DFT results

compound, space group, system, theory, remark, result, measured
AlInZn2O5, P6_3/mmc, -, MACE-MPA-0 (machine-learned potential), -, lowest optical phonon at the zone centre (negative if imaginary) 36.03 cm⁻¹, -
VGaMg2P4, I-4, +1% biaxial strain in the (100) plane, r2SCAN meta-GGA, -, volume 22.2 Å³/atom, -
Te3MoO12, P4, on the lattice of W3MoO12, HSE06 hybrid DFT, -, calculated band gap 1.82 eV, -
ScBN2, P3m1, -, DFT (PBE), doubtful: the cell is unstable against strain in DFT, elastic constant C11 -17680 GPa; elastic constant C12 17970 GPa; elastic constant C13 140.1 GPa; elastic constant C33 392.4 GPa; elastic constant C44 -1734 GPa, -
ZrHfSrBaO6, Pmmm, -, r2SCAN meta-GGA, doubtful, hole mass (harmonic mean over directions) 1.296 m_e, -
NiRuGe4, R-3m, -, PET-OMat-S (machine-learned potential), without LO-TO splitting, top optical phonon 197 cm-1, -
Sc4AlN5, R-3m, +2.4% biaxial strain in the (0001) plane, DFT (PBEsol), -, lattice constant a 3.183 Å; lattice constant c 37.52 Å; density 4.190 g/cm³; mean distance to the nearest neighbour 2.214 Å; shortest distance from Sc to its first shell of neighbours 2.237 Å; longest distance from Sc to its first shell of neighbours 2.244 Å, -
rock-salt SnTe, Fm-3m, -, optB88-vdW, -, bulk modulus 39 GPa, "bulk modulus = 45.7 GPa (cubic, single crystal, 80 K, from single-crystal elastic constants)"
Hg2BrI, I4mm, +3% biaxial strain in the (110) plane, DFT (PBEsol), -, "hole mass (harmonic mean over directions) 0.656 m_e; energy relative to the unstrained cell 10.86 meV/atom; mean in-plane stress, positive in tension 1.635 GPa", -
Au3CsSe2, P-3m1, -1.5% biaxial strain in the (10-10) plane, DFT (PBEsol), -, lowest optical phonon at the zone centre (negative if imaginary) 36.70 cm⁻¹; mean electronic relative permittivity 6.949; long-wavelength refractive index (mean over directions) 2.636, -
zincblende GaAs, -, -, DFT (PBE), -, volume 23.7 Å³/atom, volume = 22.59 Å³/atom (diffraction)
ordered Ni3Ge0.5Si0.5, P4/mmm, -, DFT (PBE), -, volume 11.1 Å³/atom, -
PtNi3, P2/m, at 8 GPa, DFT (PBE), -, net moment 0.50 μB/atom, Ni0.75Pt0.25 (alloy) at ambient pressure: saturation moment per atom = 0.44 μB
GaInO3, C2/m, -, AM05, -, calculated smallest direct gap 1.527 eV, "band gap = 3.3 eV (β-Ga2O3 type, approximate)"
NiHf6Sb2, P-62m, -1% biaxial strain in the (0001) plane, PET-OMat-S (machine-learned potential), -, "energy relative to the unstrained cell 2.243 meV/atom; mean in-plane stress, positive in tension -1.626 GPa", -
AlGa2YN4, Pm, -, DFT (PBE), doubtful: it includes the strain energy of another functional's geometry, energy of formation -0.80 eV/atom, -
3C-AlN, -, +0.8% biaxial strain in the (001) plane, DFT (PBEsol), -, volume 10.6 Å³/atom, unstrained AlN (P63mc): volume = 10.43 Å³/atom (diffraction)
ordered WS1.25Se0.75, Cm, +3% biaxial strain in the (100) plane, PBE+D3(BJ), -, "energy relative to the unstrained cell 26.15 meV/atom; mean in-plane stress, positive in tension 7.375 GPa", -
ZnCd2S2Se, P3m1, -, DFT (PBE), -, energy of formation -0.63 eV/atom, -
ordered Si0.5Ge0.3Sn0.2, R3m, at 2 GPa, DFT-LDA, -, volume 21.9 Å³/atom, -
Zn2SnGeO6, R3, -, DFT-LDA, -, lattice constant a 5.101 Å; lattice constant c 13.63 Å; density 6.778 g/cm³; mean distance to the nearest neighbour 1.932 Å, -
Nb2ZrN3, Immm, -, PET-OMat-S (machine-learned potential), -, volume 11.4 Å³/atom, -
GdPtBi, P42/mmc, -, DFT (PBEsol), -, largest spin moment on one atom 6.820 μB, "GdPtBi (half-Heusler (MgAgAs type), F-43m): ordered moment = 7.6 μB (for Gd, 0 K, neutron powder diffraction)"
rhombohedral TiBaO3, R3m, -, GW (G0W0 from PBE), -, calculated band gap 4.30 eV, "TiBaO3 (phase not stated): band gap = 3.41 eV (polycrystal, thermal gap extrapolated to 0 K from high-temperature redox enthalpies, high-temperature equilibrium conductivity)"